crystal, symmetry, method, remark, result, expt.
NiAs-type CoSb, -, DFT (r2SCAN), -, largest atomic moment 0.72 μB; magnetisation 0.00 T; size of the spin polarisation at Fermi level 0.00 %; lead of parallel spins over the best other order -13.7 meV per magnetic atom, -
CrRuO4, I41md, hybrid DFT (HSE06), -, largest atomic moment 2.34 μB; magnetisation 0.39 T, -
FeHfNS2, P321, r2SCAN+rVV10, -, largest atomic moment 3.64 μB; magnetisation 0.00 T; lead of parallel spins over the best other order -269 meV per magnetic atom, -
O9 Re1 Sr3 Ti2, P-3m1, r2SCAN+U, -, largest atomic moment 1.17 μB; magnetisation 0.00 T; lead of parallel spins over the best other order -141 meV per magnetic atom, -
Fe2 O5 P1, C2/c, r2SCAN+U, -, largest atomic moment 3.93 μB; magnetisation 0.00 T; lead of parallel spins over the best other order -58 meV per magnetic atom, "Fe2 O5 P1 (Pnma): ordered moment = 4.22 μB (for Fe, the larger of two iron sites, at 12.1 K)"
Co1 Ni1 Pd6 Si4, P-62m, DFT (r2SCAN), -, largest atomic moment 1.25 μB; magnetisation 0.00 T; size of the spin polarisation at Fermi level 0.00 %; lead of parallel spins over the best other order -35 meV per magnetic atom, -
In5 Sr1 V3, P-1, DFT (r2SCAN), -, largest atomic moment 1.70 μB; magnetisation 0.00 T; size of the spin polarisation at Fermi level 0.00 %, -
Cu2 O6 Se1 Si1, C2, r2SCAN+rVV10, the magnetic order is undecided, largest atomic moment 0.68 μB; magnetisation 0.20 T; lead of parallel spins over the best other order 0.0 meV per magnetic atom, -
Ca1 Ni3 Se4, Cmcm, DFT (r2SCAN), -, largest atomic moment 1.22 μB; magnetisation 0.00 T, -
Cu(C₁₀H₁₀N₄)(NO₃)₂, P-1, r2SCAN+rVV10, the magnetic order is undecided, largest atomic moment 0.64 μB; magnetisation 0.03 T; lead of parallel spins over the best other order 0.0 meV per magnetic atom, -
Ti2OsO6, P21/c, r2SCAN+U, -, largest atomic moment 0.78 μB; magnetisation 0.00 T; lead of parallel spins over the best other order -153 meV per magnetic atom, -
H2 Ni2 O3, R-3m, r2SCAN+U+rVV10, -, largest atomic moment 1.68 μB; magnetisation 0.00 T; lead of parallel spins over the best other order -54 meV per magnetic atom, -